## Hg6K2S7 [P-421m, #113]
HSEsol results
formation energy: -0.5 eV per atom

## K3MnO4 [I-42m, #121]
r2SCAN+U results
formation energy: -1.8 eV per atom

## Sc2Se4Zn [Fd-3m, #227]
r2SCAN+rVV10 results
calculated smallest direct band-gap energy Eg,dir: 0.48 eV
experiment: band gap 1.35 eV (powder, diffuse reflectance)

## BBa2C3N3 [R3m, #160]
r²SCAN results
calculated band gap: 3.0 eV

## As2Sc3Ti [P4/mmm, #123]
GGA-PBE results
magnetization M: 0.0 Bohr magnetons per atom

## cubic F6GeRb2
r²SCAN results
density: 3.86 g cm⁻³
energy above the lowest-energy combination of other phases: -61 meV per atom
cohesive energy Ec: 4.18 eV per atom

## Bi8Ni5Th6 [I-4, #82]
r²SCAN results
magnetization M: 0.0 Bohr magnetons per atom

## Cl4CsMo [P4/mmm, #123]
r2SCAN+U+rVV10 results
largest atomic magnetic moment: 2.10 μB
saturation magnetization: 0.00 T
magnetic energy difference ΔE = E_other − EFM (lowest-energy other order): -81 meV per magnetic atom